1. tetragonal LiMnVF<sub>6</sub> (P4<sub>2</sub>nm): HSE06 with independent particles Abbe value based on the HSE06 electronic structure 65.8, electronic dielectric constant ε<sub>∞</sub> (HSE06, IPA) 2.22, linear absorption coefficient at a wavelength of 193 nm from HSE06 hybrid-functional bands 5.90 per μm
2. orthorhombic Ti<sub>2</sub>Sn<sub>3</sub>O<sub>10</sub> (Cmm2): HSE06 with independent particles Abbe value based on the HSE06 electronic structure 25.9, electronic dielectric constant ε<sub>∞</sub> (HSE06, IPA) 4.28, linear absorption coefficient at a wavelength of 193 nm from HSE06 hybrid-functional bands 53.25 per μm
3. trigonal GaAlN<sub>2</sub> (P3m1): HSE06 with independent particles Abbe value based on the HSE06 electronic structure 35.9, electronic dielectric constant ε<sub>∞</sub> (HSE06, IPA) 4.31; vs experiment: Al0.5Ga0.5N (alloy, P63mc): electronic permittivity = 4.4 (film, in the basal plane, infrared ellipsometry)
4. tetragonal FeOF (P4<sub>2</sub>/m): HSE06 with independent particles Abbe value based on the HSE06 electronic structure 17.1, electronic dielectric constant ε<sub>∞</sub> (HSE06, IPA) 3.75, linear absorption coefficient at a wavelength of 193 nm from HSE06 hybrid-functional bands 53.48 per μm
5. pyrochlore Bi2Sn2O7 (Fd-3m): HSE06 with independent particles Abbe value based on the HSE06 electronic structure 23.6, electronic dielectric constant ε<sub>∞</sub> (HSE06, IPA) 4.82
6. Y3GaO6 (Cmc21): HSE06 with independent particles Abbe value based on the HSE06 electronic structure 48.9, electronic dielectric constant ε<sub>∞</sub> (HSE06, IPA) 3.49
7. triclinic AgSnF<sub>6</sub> (P-1): HSE06 with independent particles Abbe value based on the HSE06 electronic structure 17.0, electronic dielectric constant ε<sub>∞</sub> (HSE06, IPA) 2.23, linear absorption coefficient at a wavelength of 193 nm from HSE06 hybrid-functional bands 11.68 per μm
8. monoclinic Na<sub>2</sub>MnO<sub>3</sub> (C2/m): HSE06 with independent particles Abbe value based on the HSE06 electronic structure 14.6, electronic dielectric constant ε<sub>∞</sub> (HSE06, IPA) 4.26, linear absorption coefficient at a wavelength of 248 nm from HSE06 hybrid-functional bands 56.93 per μm
9. orthorhombic GdO(NO<sub>3</sub>) (Aem2): HSE06 with independent particles Abbe value based on the HSE06 electronic structure 42.2, electronic dielectric constant ε<sub>∞</sub> (HSE06, IPA) 2.89, linear absorption coefficient at a wavelength of 193 nm from HSE06 hybrid-functional bands 17.07 per μm
10. orthorhombic Sr<sub>2</sub>TmTaO<sub>6</sub> (Imm2): HSE06 with independent particles Abbe value based on the HSE06 electronic structure 39.5, electronic dielectric constant ε<sub>∞</sub> (HSE06, IPA) 3.67, linear absorption coefficient at a wavelength of 193 nm from HSE06 hybrid-functional bands 26.70 per μm
11. orthorhombic TiSnO<sub>4</sub> (Cmmm): HSE06 with independent particles Abbe value based on the HSE06 electronic structure 25.1, electronic dielectric constant ε<sub>∞</sub> (HSE06, IPA) 4.43, linear absorption coefficient at a wavelength of 193 nm from HSE06 hybrid-functional bands 54.15 per μm
12. cubic Rb<sub>2</sub>LiScF<sub>6</sub> (Fm-3m): HSE06 with independent particles Abbe value based on the HSE06 electronic structure 97.3, electronic dielectric constant ε<sub>∞</sub> (HSE06, IPA) 2.17, linear absorption coefficient at a wavelength of 193 nm from HSE06 hybrid-functional bands 0 per μm
13. β-K<sub>2</sub>CrO<sub>4</sub>: HSE06 with independent particles Abbe value based on the HSE06 electronic structure 21.2, electronic dielectric constant ε<sub>∞</sub> (HSE06, IPA) 3.28, linear absorption coefficient at a wavelength of 193 nm from HSE06 hybrid-functional bands 51.53 per μm
14. cubic Sr<sub>6</sub>SnO<sub>8</sub> (Fm-3m): HSE06 with independent particles Abbe value based on the HSE06 electronic structure 35.7, electronic dielectric constant ε<sub>∞</sub> (HSE06, IPA) 3.12, linear absorption coefficient at a wavelength of 193 nm from HSE06 hybrid-functional bands 24.98 per μm